We ran r2SCAN meta-GGA on macedonite (PbTiO3) (+2% biaxial strain in the (001) plane) and found that its volume is 13.0 Å³ per atom. Experiment gives unstrained PbTiO3 (P4mm) a volume of 12.66 Å³/atom (90 K, diffraction).
When Ga2Al4As3Sb3 (No. 8) (-1.5% biaxial strain in the (100) plane) is calculated with GGA-PBEsol, the volume is 25.4 Å³ per atom.
We ran GGA-PBEsol on ScAgS2 (No. 160) and found that its calculated band gap is 1.00 eV.
When Co2PdPtCu4 (No. 99) is calculated with SevenNet-0 (machine-learned potential), the lowest optical phonon at the zone centre (negative if imaginary) is 45.98 cm⁻¹.
We ran GGA-PBE on NiCo3Si8 (No. 65) (+0.8% biaxial strain in the (010) plane) and found that its lattice constant a is 7.645 Å, its lattice constant b is 10.64 Å, its lattice constant c is 3.826 Å, its density is 4.908 g/cm³, its mean distance to the nearest neighbour is 2.318 Å and its shortest distance from Co to its first shell of neighbours is 2.313 Å.
We ran GGA-PBEsol on an ultrathin sheet of GeSb2Te4 (remark: doubtful) and found that its electron affinity is 4.20 eV.
When pyrochlore Lu2Ti2O7 (No. 227) is calculated with PW91, the calculated band gap is 2.51 eV.
When MoCo (R-3m) (+1.5% biaxial strain in the (0001) plane) is calculated with WC, the magnetic moment is 0.00 μB per atom.
When CdZnSe2 (No. 160) (+4.5% biaxial strain in the (0001) plane) is calculated with HSE06@PBE, the calculated smallest direct gap is 1.334 eV. As measured, unstrained CdZnSe2 (alloy, F-43m) has a band gap of 2.1 eV (experimental value quoted from Adachi's 2009 compilation).
When an ultrathin sheet of BiSbTe3 (+3.2% biaxial strain in its plane) is calculated with DFT-LDA, the calculated band gap is 0.45 eV.
We ran GGA-PBE on rhombohedral GeSe and found that its calculated smallest direct gap is 0.280 eV. Experimentally, GeSe (Pnma) has a smallest direct gap of 1.15 eV (single crystal, room-temperature absorption).
When L12 AuCu3 (No. 221) is calculated with PW91, the volume is 13.5 Å³ per atom. In experiments on AuCu3 (Pm-3m), the volume is 13.08 Å³/atom (diffraction).
We ran DFT-LDA on MnGeN2 (No. 156) (+2% biaxial strain in the (0001) plane, other dimensions held) (remark: not the ground state) and found that its density of states within about 0.2 eV of the Fermi level is 0.577 states/eV per atom, its mean Fermi velocity is 2.302 10⁵ m/s, its spin polarisation near the Fermi level is -33.51 % and its largest spin moment on one atom is 2.227 μB. Experiment gives unstrained MnGeN2 (phase not stated) an ordered moment of 4.8 μB (for Mn, 4.2 K).
When MgFBr (No. 194) is calculated with LAK, the hole mass (harmonic mean over directions) is 1.586 m_e.
We ran MACE-MPA-0 (machine-learned potential) on Ga5NP2As2 (No. 160) and found that its elastic constant C44 is 32.45 GPa, its Poisson's ratio (Hill average) is 0.325, its Vickers hardness (empirical estimate) is 4.479 GPa, its longitudinal speed of sound in a polycrystal is 4.909 km/s, its transverse speed of sound in a polycrystal is 2.498 km/s and its elastic Debye temperature is 306.7 K.
When Fe2Ni3 (No. 166) (+1.5% biaxial strain in the (0001) plane) is calculated with GGA-PBE, the magnetic moment is 1.40 μB per atom. In the lab, unstrained Fe0.4Ni0.6 (alloy, Fm-3m) shows a saturation moment per atom of 1.5 μB (magnetisation).
We ran GGA-PBEsol on LaBiFe2O6 (No. 155) (at 7.5 GPa) and found that its spin polarisation near the Fermi level is -63.92 % and its largest spin moment on one atom is 2.451 μB.
When B2NP (No. 160) is calculated with HSE06 hybrid DFT, the calculated smallest direct gap is 2.319 eV.
When GaAlBi2 (No. 160) is calculated with GGA-PBEsol (remark: doubtful), the density of states within about 0.2 eV of the Fermi level is 0.052 states/eV per atom.
When Ti2O3 (No. 167) (on the lattice of V2O3) is calculated with DFT-LDA, the density of states within about 0.2 eV of the Fermi level is 0.514 states/eV per atom.
When Pb2GeSi5 (Cmm2) is calculated with WC, the density of states within about 0.2 eV of the Fermi level is 0.070 states/eV per atom.
When Fe3Co3PtNi5 (No. 6) (-2.4% uniaxial strain along [001]) is calculated with PET-OMat-S (machine-learned potential), the volume is 11.4 Å³ per atom.
We ran r2SCAN meta-GGA on Zn3PAs (No. 67) and found that its density is 5.280 g/cm³, its mean distance to the nearest neighbour is 2.464 Å, its lattice constant a is 8.024 Å, its lattice constant b is 8.216 Å, its lattice constant c is 5.764 Å and its mean distance from the Zn site to its first shell of neighbours is 2.586 Å.
We ran PBE+D3(BJ) on ZrTiSn2S8 (No. 10) and found that its lattice constant a is 6.324 Å, its lattice constant b is 3.583 Å, its lattice constant c is 11.27 Å, its density is 4.118 g/cm³, its mean distance to the nearest neighbour is 2.511 Å and its β of the conventional cell is 91.59 °.
We ran vdW-DF2 on Ga4TeSeS2 (No. 156) (+1.6% biaxial strain in the (0001) plane, other dimensions held) and found that its calculated smallest direct gap is 0.220 eV.
We ran GGA-PBE on LaYAl2O6 (No. 121) (-2% biaxial strain in the (001) plane) and found that its electron effective mass is 0.65 electron masses.
When beta-NaFeO2-type ZnGeN2 (+4.5% biaxial strain in the (001) plane, other dimensions held) is calculated with HSE06@PBE, the calculated band gap is 2.50 eV. Measurements on unstrained ZnGeN2 (Pna21) find a band gap of 3.4 eV (photoluminescence).
When CdGeP2 (No. 160) (-1.5% biaxial strain in the (0001) plane) is calculated with GGA-PBEsol, the density of states within about 0.2 eV of the Fermi level is 0.273 states/eV per atom, the energy relative to the unstrained cell is 3.877 meV/atom and the mean in-plane stress, positive in tension is -1.788 GPa.
When Ti2SiGe (No. 187) is calculated with GGA-PBEsol, the lattice constant a is 3.477 Å, the lattice constant c is 6.462 Å, the density is 4.822 g/cm³ and the mean distance to the nearest neighbour is 2.566 Å.
We ran PET-MAD-S 1.6 (machine-learned potential) on an ultrathin sheet of WVSe2Te2 (+3% uniaxial strain along a shortest lattice vector) and found that its energy relative to the unstrained cell is 6.004 meV/atom and its uniaxial stress, positive in tension is 1.818 N/m.
When Co2ZrTiO6 (No. 146) is calculated with GGA-PBE, the volume is 11.0 Å³ per atom.
We ran GGA-PBEsol on PbSi3 (No. 42) and found that its density is 4.743 g/cm³, its mean distance to the nearest neighbour is 2.424 Å, its lattice constant a is 4.045 Å, its lattice constant b is 9.699 Å, its lattice constant c is 10.41 Å and its mean distance from the Pb site to its 4 nearest neighbours is 2.654 Å.